Relaxed structures from a DFT study of ZnTe (F-43m) with Sb on 3.12% of the Te sites (5.6×10²⁰ cm⁻³); periodic array of neutral dopants, at the undoped r2SCAN+rVV10 lattice

They can include metastable forms, forms that only their symmetry keeps from distorting, and reference structures, such as a clean host or a free molecule. Many lattices were held, and may come from another functional.

A doped cell (1 Sb, 31 Te and 32 Zn atoms), relaxed in r2SCAN on the undoped crystal's lattice:
64
Lattice="12.1628 0 0 0 12.1628 0 0 0 12.1628" pbc="T T T"
Zn 6.082 0.002 0.001
Zn 9.121 3.039 0.001
Zn 0.002 6.082 0.001
Zn 3.039 9.121 0.001
Te 1.52 1.52 1.52
Te 7.602 1.52 1.52
Te 4.559 4.559 1.519
Te 10.644 4.559 1.522
Te 1.52 7.602 1.52
Te 7.602 7.602 1.52
Te 4.559 10.644 1.522
Te 10.644 10.644 1.519
Zn 9.121 0.002 3.04
Zn 6.082 3.039 3.04
Zn 3.039 6.082 3.04
Zn 9.125 6.079 3.043
Zn 0.002 9.121 3.04
Zn 6.079 9.125 3.043
Zn 3.038 0.003 3.054
Zn 0.003 3.038 3.054
Te 4.563 1.531 4.559
Te 10.641 1.51 4.559
Te 1.531 4.563 4.559
Te 7.603 4.559 4.563
Te 4.559 7.603 4.563
Te 10.644 7.6 4.563
Te 1.51 10.641 4.559
Te 7.6 10.644 4.563
Zn 0.04 0.04 6.121
Zn 6.068 0.003 6.084
Zn 3.001 3.001 6.121
Zn 9.136 3.038 6.084
Zn 0.003 6.068 6.084
Zn 6.082 6.082 6.083
Zn 3.038 9.136 6.084
Zn 9.121 9.121 6.083
Sb 1.52 1.52 7.602
Te 7.602 1.52 7.602
Te 4.563 4.563 7.592
Te 10.641 4.563 7.612
Te 1.52 7.602 7.602
Te 7.602 7.602 7.602
Te 4.563 10.641 7.612
Te 10.641 10.641 7.592
Zn 3.001 0.04 9.082
Zn 9.136 0.003 9.119
Zn 0.04 3.001 9.082
Zn 6.068 3.038 9.119
Zn 3.038 6.068 9.119
Zn 9.121 6.082 9.12
Zn 0.003 9.136 9.119
Zn 6.082 9.121 9.12
Te 4.563 1.51 10.644
Te 10.641 1.531 10.644
Te 1.51 4.563 10.644
Te 7.6 4.559 10.641
Te 4.559 7.6 10.641
Te 10.644 7.603 10.641
Te 1.531 10.641 10.644
Te 7.603 10.644 10.641
Zn 0.003 0.003 12.149
Zn 3.038 3.038 12.149
Zn 6.079 6.079 12.16
Zn 9.125 9.125 12.16
